Calculated properties

Calculations on benitoite (TiBaSi3O9) with rVV10 yield a compression modulus of 114 GPa. In experiments on it, the bulk modulus is 117.9 GPa (benitoite, low-pressure hexagonal, single crystal, single-crystal X-ray diffraction compression).
Calculations on rutile-type FeF2 with hybrid DFT (HSE06) yield a compression modulus of 104 GPa. Measurements on it find a bulk modulus of 103.7 GPa (298 K, from measured elastic constants).
Calculations on monoclinic WMnO4 [P2/c] with revPBE+D3 (remark: D3 may have made this false) yield a compression modulus of 125 GPa. Experimentally, WMnO4 (P2/c) has a bulk modulus of 131 GPa (single crystal, high-pressure single-crystal diffraction of Macavei and Schulz).
Calculations on hexagonal ReB4 [P6_3/mmc] with hybrid DFT (HSE06) yield a compression modulus of 336 GPa.
Calculations on cubic Al2Co3Si3O12 [Ia-3d] with r2SCAN+U yield a compression modulus of 187 GPa.
With r2SCAN0, we obtain for V2AlC MAX phase [P63/mmc] a compression modulus of 208 GPa. Measurements on V2AlC (P63/mmc) find a bulk modulus of 201 GPa (MAX phase).
With vdW-DF2, we obtain for spinel Sn3N4 a compression modulus of 126 GPa. In experiments on it, the bulk modulus is 149 GPa (γ, spinel, equation of state).
Calculations on zircon-type VCeO4 with PBE, Reuss's bound, as under hydrostatic pressure yield a compression modulus of 94 GPa. When it is measured, the bulk modulus is 125 GPa (zircon, powder, 300 K, high-pressure synchrotron XRD).
Calculations on CaGeO3 perovskite [Pnma] with MS2 yield a compression modulus of 189 GPa. As measured, it has a bulk modulus of 194 GPa (orthorhombic perovskite, single crystal, high-pressure single-crystal X-ray diffraction).
Calculations on h-MnHoO3 with r2SCAN+rVV10 yield a compression modulus of 178 GPa.
With r2SCANh, we obtain for half-Heusler BiPdEr a compression modulus of 93 GPa.
Calculations on C15 Al2Ca [Fd-3m] with revTPSS yield a compression modulus of 60 GPa. Experimentally, it has a bulk modulus of 47 GPa.
Calculations on orthorhombic VInO4 with HSE06+D3, Reuss's bound, as under hydrostatic pressure yield a compression modulus of 84 GPa. As measured, it has a bulk modulus of 69 GPa (powder, synchrotron X-ray diffraction in a diamond-anvil cell).
Calculations on alpha-Sr3P2O8 [R-3m] with revPBE+D3 yield a compression modulus of 88 GPa. Experimentally, it has a bulk modulus of 89.5 GPa (powder, room-temperature synchrotron XRD in multianvil press to 20 GPa).
With rev-vdW-DF2, we obtain for cubic perovskite MnKF3 [Pm-3m] a compression modulus of 67 GPa. Measurements on it find a bulk modulus of 64.89 GPa (cubic perovskite, 298 K, adiabatic, from single-crystal elastic constants, ultrasonic pulse).
Calculations on rhombohedral Ca2N [R-3m] with PBE0 yield a compression modulus of 36 GPa. In experiments on it, the bulk modulus is 45 GPa (synchrotron powder XRD in a diamond-anvil cell at room temperature).